## Al$_{5}$CuPtCa (Imm2)
DFT-r2SCAN results
V/N: 17.7 Å³/atom

## Ca2PdIn3 (P63/mmc)
DFT-r2SCAN results
V/N: 23.9 Å³/atom

## InNiTl$_{2}$F$_{6}$ (Fm$\bar{3}$m)
r²SCAN+U results
V/N: 15.7 Å³/atom

## VLiRb$_{2}$Cl$_{6}$ (C2/m)
r²SCAN+U+rVV10 results
V/N: 24.7 Å³/atom

## Ni$_{4}$SrAs$_{3}$ (P4/mmm)
DFT-r2SCAN results
V/N: 16.6 Å³/atom

## BiLi$_{5}$O$_{5}$ (C2/m)
DFT-r2SCAN results
V/N: 10.5 Å³/atom
experimental value: BiLi5O5 (Cm): volume 10.52 Å³/atom (diffraction)

## AlFe$_{14}$Mo (Cmmm)
DFT-r2SCAN results
V/N: 12.1 Å³/atom

## Cs2Pd2NpSe4 (C2/m)
r²SCAN+rVV10 results
V/N: 28.4 Å³/atom

## Cd$_{2}$SrRb$_{3}$F$_{9}$ (P$\bar{3}$m1)
DFT-r2SCAN results
V/N: 18.4 Å³/atom

## La$_{4}$Sb$_{3}$S (P2/c)
r²SCAN+rVV10 results
V/N: 32.4 Å³/atom

## PbSrNa$_{2}$F$_{6}$ (R3)
DFT-r2SCAN results
V/N: 15.6 Å³/atom

## Fe$_{3}$Mn$_{13}$O$_{32}$ (C2/m)
r²SCAN+U results
V/N: 10.9 Å³/atom